DFT results

According to an optimally tuned hybrid (PBE-based), Bi3SbO7 in P-1 has a tuned share of exact exchange at short range of 21.3 % and a spread of the Wannier function that it's tuned on of 1.09 Å². At the DFT (r2SCAN) level, La4Ir3Ge in Pmm2 shows a volume of 24.7 Å³/atom. According to DFT (r2SCAN), Y4GeS3 in Pm-3m (spin-orbit: if heavy) has a resistivity at 300 K of a square wire 8 nm wide in r2SCAN, with any correction for spin-orbit coupling of 41.9 μΩ cm. At the hybrid DFT (HSE06) level, BiAl(BO3)2 in R-3 shows a complexity factor of the electrons in HSE06 of 2.8, an electron mass in HSE06, in the lightest direction of 3.19 mₑ, an electron mass in HSE06, in the heaviest direction of 4.74 mₑ, a least vertical distance from the electrons' band to the next, near its edge, in HSE06 of 1.83 eV, an assured complexity factor of the electrons in HSE06 of 2.8 and an assured density-of-states mass of the electrons in HSE06 of 6.85 mₑ. At the DFT (r2SCAN) level, Ruddlesden–Popper Sr3Ti2O7 in I4/mmm shows a shear modulus of 93 GPa and a Young's modulus of 232 GPa. At the DFT (r2SCAN) level, Ti2NbC (101) in C2/m shows a work function of 3.60 eV. At the DFT (r2SCAN) level, Lu2Si2O7 in C2/m shows a lattice thermal conductivity along a at 300 K by the Boltzmann equation in r2SCAN of 11.00 W/(m K), a lattice thermal conductivity along b at 300 K by the Boltzmann equation in r2SCAN of 7.07 W/(m K), a lattice thermal conductivity along c at 300 K by the Boltzmann equation in r2SCAN of 9.37 W/(m K), a free path beyond which half of the heat is carried at 300 K by the Boltzmann equation in r2SCAN of 69.4 nm, a mean lattice thermal conductivity with one isotope of each element at 300 K by the Boltzmann equation in r2SCAN of 9.23 W/(m K) and a share of the heat-carrying phonons' scattering that is by four-phonon collisions at 300 K by the Boltzmann equation in r2SCAN of 11.0 %. Measurements on it find a thermal conductivity of 4.4 W/(m K) (295 K) and a thermal conductivity of 8.7 W/(m K) (polycrystal, 295 K, steady-state thermoreflectance). At the LDA against the same mixture relaxed again level, Rb2Mn3Te4 in Ibam (compare: mixture) shows an energy in LDA above the mixture of its competing phases of -21 meV per atom. At the Meep, on r2SCAN+rVV10 level, Sc2Mg2Zn in I4/mmm shows a wire-grid extinction ratio at 248 nm of 22.0 dB and a wire-grid transmittance at 248 nm of 44 %. At the Boltzmann equation in r2SCAN+rVV10 level, BaY2Se4 in Pnma shows a share of the lattice thermal conductivity that is tunnelling between modes at 300 K by the Boltzmann equation in r2SCAN of 8.36 %, a ratio of the lattice thermal conductivity in r2SCAN with dispersion forces at 300 K in the best direction to that in the worst of 2.21, a lattice thermal conductivity in r2SCAN with dispersion forces at 300 K in the worst direction of 1.84 W/(m K), a mean width of the phonons, as a share of their frequency, in r2SCAN with dispersion forces at 300 K of 1.1 % and a mean lattice thermal conductivity at 300 K by the Boltzmann equation in r2SCAN of 2.61 W/(m K). At the DFT (r2SCAN) level, La2Pd6H (211) in Fm-3m shows a surface energy of 1.22 J/m2. According to r2SCAN+rVV10, PbPr2Se4 (100) in I-42d has a surface energy of 0.63 J/m2. According to r2SCANh, Mg3SeS2 in C2/c has a formation energy of -1.63 eV/atom. According to DFT (r2SCAN), Ta2Ni3Si Laves phase has a bulk modulus of 240 GPa. According to r2SCAN+U, Sr2FeUO6 in P21/c (remark: without scattering by spins) has a lattice thermal conductivity along a at 300 K by the Boltzmann equation in r2SCAN+U of 3.29 W/(m K), a lattice thermal conductivity along b at 300 K by the Boltzmann equation in r2SCAN+U of 3.19 W/(m K), a lattice thermal conductivity along c at 300 K by the Boltzmann equation in r2SCAN+U of 3.33 W/(m K), a lattice thermal conductivity in its best direction at 300 K by the Boltzmann equation in r2SCAN+U of 3.52 W/(m K) and a mean lattice thermal conductivity with one isotope of each element at 300 K by the Boltzmann equation in r2SCAN+U of 3.32 W/(m K). At the r2SCAN+rVV10 level, the (131) surface of Tb3AlS6 in Cmc21 shows a surface energy of 0.87 J/m2. At the r2SCAN+rVV10 level, La2CuSb4 in P-4m2 shows a volume of 27.6 Å³/atom. According to r2SCAN+rVV10, Ag2HgSnTe3S in Cm has a density-of-states mass of the electrons of 0.10 mₑ, a density-of-states mass of the holes of 1.09 mₑ, an electrons' least distance to the next band, among the states near their edge of 1.40 eV, an electron mass in the lightest direction of 0.10 mₑ, an electron mass in the heaviest direction of 0.15 mₑ and a distance from the electrons' edge to the other spin's of 0.00 eV. At the DFT (r2SCAN) level, VMoAs2 in Pmc21 shows a formation energy of -0.45 eV/atom. At the r2SCAN+rVV10 level, Sr7W4O19 in C2/m shows a net magnetic moment of 0.00 μB/atom. According to HSE06+D3, BaZn2As2 in Pnma has a theoretical band gap of 0.71 eV. Measurements on BaZn2As2 (tetragonal ThCr2Si2-type (beta), I4/mmm) find a band gap of 0.23 eV (ceramic, four-probe dc conductivity). According to r2SCANh, K2PbO3 in Cmc21 has a formation energy of -1.34 eV/atom. According to hybrid DFT (HSE06), Ag2CrF8 in P-1 (remark: relaxed again to an a axis 16% longer than its try's) has a strength of the strongest infrared line in HSE06 of 1036 km/mol per formula unit, a strength per volume of all the infrared lines in HSE06 of 23.85 km/mol per Å³, a share of the strongest infrared line in the strength of all, in HSE06 of 25 % and a highest vibration at Γ, without the longitudinal shift, in HSE06 of 630 cm⁻¹. At the hybrid DFT (HSE06) level, SnSi2Te6 in C2/c shows a theoretical band gap of 1.17 eV.